According to MACE-MPA-0 (machine-learned potential), tetragonal PbTi2SiO6 (P4mm) (remark: without LO-TO splitting) has a highest zone-center phonon frequency of 795 cm-1. According to WC, RuO2 (P42/mnm) (remark: without LO-TO splitting) has a highest zone-center phonon frequency of 725 cm-1. When it is measured, the highest zone-centre phonon is 716 cm⁻¹ (rutile, single crystal, B2g, highest of Raman-active modes only, Raman scattering). According to PBEsol, tetragonal PbSrTi2O6 (P4mm) (remark: without LO-TO splitting) has a highest zone-center phonon frequency of 762 cm-1. According to PBEsol, zinc-blende cadmium(II) telluride (remark: without LO-TO splitting) has a highest zone-center phonon frequency of 142 cm-1. When CdTe (F-43m) is measured, the highest zone-centre phonon is 141 cm⁻¹ (Raman scattering). At the PBE level, cubic rhodium triantimonide (Im-3) (remark: without LO-TO splitting) shows a highest zone-center phonon frequency of 219 cm-1. At the PBEsol level, half-Heusler ScNiSb (remark: without LO-TO splitting) shows a highest zone-center phonon frequency of 247 cm-1. According to PBE+D4, tetragonal ordered In0.5Ga0.5N (P-4m2) (remark: without LO-TO splitting) has a highest zone-center phonon frequency of 612 cm-1. According to PBE+D3(BJ), monoclinic AuGaBr4 (C2/m) (remark: without LO-TO splitting) has a highest zone-center phonon frequency of 316 cm-1. At the rigid-ion Morse (force field) level, tetragonal Ba3Sn2O7 (I4/mmm) (remark: without LO-TO splitting) shows a highest zone-center phonon frequency of 674 cm-1. According to r2SCAN, tetragonal zinc aluminum selenide (I-4) (remark: without LO-TO splitting) has a highest zone-center phonon frequency of 378 cm-1. According to r2SCAN, rhombohedral HfSiC2 (R3m) (remark: without LO-TO splitting) has a highest zone-center phonon frequency of 794 cm-1. At the PBE level, zinc-blende gallium(III) phosphide (F-43m) (remark: without LO-TO splitting) shows a highest zone-center phonon frequency of 345 cm-1. In experiments on GaP (F-43m), the highest zone-centre phonon is 366 cm⁻¹ (300 K, infrared reflectivity). At the r2SCAN level, rhombohedral InSbNi2O6 (R3) (remark: without LO-TO splitting) shows a highest zone-center phonon frequency of 680 cm-1. Experiment gives InSbNi2O6 (R3) a highest zone-centre phonon of 702 cm⁻¹ (single crystal, 300 K, polarized Raman scattering). According to MACE-MPA-0 (machine-learned potential), monoclinic IrRhPd2 (C2/m) (remark: without LO-TO splitting) has a highest zone-center phonon frequency of 211 cm-1. According to PBEsol, cubic LaHg3 (Pm-3m) (remark: without LO-TO splitting) has a highest zone-center phonon frequency of 101 cm-1. At the PET-OMat-S (machine-learned potential) level, trigonal ordered Sn0.75Si1.25C (P3m1) (remark: without LO-TO splitting) shows a highest zone-center phonon frequency of 797 cm-1.